Calculated properties

trigonal HfZrPtSe6 (P3m1) was studied in r²SCAN-L, where its calculated band gap equals 0.3 eV.
Within r²SCAN+D3(BJ), HfS2 (R-3m) is found to have a calculated band gap of 1.3 eV. In experiments on HfS2 (P-3m1), the band gap is 1.96 eV.
orthorhombic Ti2WMoS2Se6 (Pmm2) (+2% (010) biaxial strain) was studied in HISS+SOC, where its calculated band gap equals 0.0 eV.
Within HSE, rhombohedral NiF3 (R-3c) is found to have a calculated band gap of 0.0 eV.
Zn2SiO4-III (+1% (010) biaxial strain) was studied in HSE, where its calculated band gap equals 4.7 eV. Experiment gives unstrained Zn2SiO4 (willemite, R-3) a band gap of 5.4 eV.
Ti3Ru4Ir (R-3m) was studied in rev-vdW-DF2, where its calculated band gap equals 0.0 eV.
Within HSE, rhombohedral CaZrN2 (R-3m) (4.5 GPa) is found to have a calculated band gap of 1.4 eV.
Within MS0, rhombohedral Ga5Al2P3Sb4 (R3m) (+3% (0001) biaxial strain) is found to have a calculated band gap of 0.0 eV.
ZrMoS4 (Pmmn) (+2.4% uniaxial strain along [100]) was studied in LDA, where its calculated band gap equals 0.0 eV.
trigonal GaAl2As3 (P3m1) was studied in LDA, where its calculated band gap equals 1.1 eV.
Within LMBJ, trigonal MgZn2O3 (P3m1) (+3% (0001) biaxial strain) is found to have a calculated band gap of 3.2 eV. Experiment gives MgZn2O3 (alloy, P63mc) a band gap of 3.99 eV (film, optical transmission).
cubic PtAlPb (F-43m) was studied in HSE, where its calculated band gap equals 0.0 eV.
Within PBEsol+D3(BJ), Cd4S3Te (Cm) (-1.5% uniaxial strain along [100]) is found to have a calculated band gap of 0.4 eV.
Within HSE, hexagonal Ti4SnC2Se (P-6m2) is found to have a calculated band gap of 0.0 eV.
Within rev-vdW-DF2, 2H-MoTe2 (P63/mmc) (-1% biaxial strain in the (0001) plane) is found to have a calculated band gap of 0.8 eV. Experimentally, unstrained MoTe2 (P63/mmc) has a band gap of 1.0 eV (single crystal, resistivity versus temperature).
Within MS1, tetragonal PbCd3Se4 (I-42m) is found to have a calculated band gap of 1.4 eV.